First-principles data

* trigonal GaInN2 in P3m1: HSE06 calculated energy gap 1.1 eV [experiment: In0.5Ga0.5N (alloy, wurtzite, P63mc): band gap = 1.75 eV (film, 295 K, optical absorption)]
* triclinic CuSc15O40Se8 in P1: r2SCAN volumetric mass density 3.91 g/cc, atomisation energy per atom 5.71 eV/atom
* orthorhombic AuBa2O3 in Immm: r²SCAN+rVV10 modulus of elasticity in shear 39 GPa, E-modulus 103 GPa
* CsAgZrS3 in Cmcm: r2SCAN volumetric mass density 4.62 g/cc, ΔE vs. competing phases 37 meV atom⁻¹, atomisation energy per atom 4.37 eV/atom
* ZrGeO4 in I41/a: HSE06 calculated energy gap 5.8 eV
* orthorhombic Pb3RhNi in Pnma: PBEsol E_form 0.0 eV/atom
* orthorhombic burnt lime (130) surface in Cmcm: r2SCAN valence band maximum below the vacuum level 4.2 eV
* tetragonal Ga3Mg8Ag4TlSe16 in P-4m2: HSEsol atomic volume 25 Å3/atom
* orthorhombic zirconium diphosphide (210) surface in Pnma: r2SCAN specific surface energy 1.1 J/m2
* CdZnP4 in P41: the study of doping limits (r²SCAN, against HSE06's band edges) VBM-referenced Fermi energy at the hole-doping limit -0.30 eV, CBM energy minus n-type Fermi-level pinning energy 0.02 eV, max(n-type doping limit below CBM, p-type doping limit above VBM) 0.02 eV
* trigonal Sn4HfMg3I18 (01-11) surface in P3: r2SCAN specific surface energy 0.1 J/m2
* cubic strontium titanium trioxide: r2SCAN ΔE vs. competing phases -46 meV atom⁻¹